Computed values

[GGA-PBEsol] Pd4GeV in P-6m2: volume = 14.5 Å³/atom
[LDA] pyrite-type SiP2 in Pa-3: volume = 15.2 Å³/atom; vs measured: volume 15.36 Å³/atom (diffraction)
[PBE+U] VTi2O5 in Cmcm: volume = 12.0 Å³/atom
[rev-vdW-DF2] Pb3SnS4 in Pm: volume = 26.1 Å³/atom
[LDA] Cs2FBr in P4/mmm: volume = 36.2 Å³/atom
[GGA-PBE] AgRu2Ta in Fm-3m: volume = 15.7 Å³/atom
[GGA-PBE] rocksalt SnS: volume = 24.8 Å³/atom; vs measured: volume 24.39 Å³/atom (diffraction)
[GGA-PBEsol] Fe2AsBr in R-3m (remark: doubtful): volume = 17.1 Å³/atom
[r²SCAN] Zr4HfO10 in Immm, at 3 GPa: volume = 10.8 Å³/atom
[EAM (force field)] Al2W in Fm-3m: volume = 22.0 Å³/atom
[GGA-PBEsol] ZrPbO3 in P4mm, under biaxial strain of +2.4% in the (100) plane: volume = 14.8 Å³/atom; vs measured: unstrained ZrPbO3 (Pbam): volume 14.25 Å³/atom (300 K, diffraction)
[PET-OMAD-S (machine-learned potential)] TaVC2 in P63mc, at 5 GPa: volume = 11.7 Å³/atom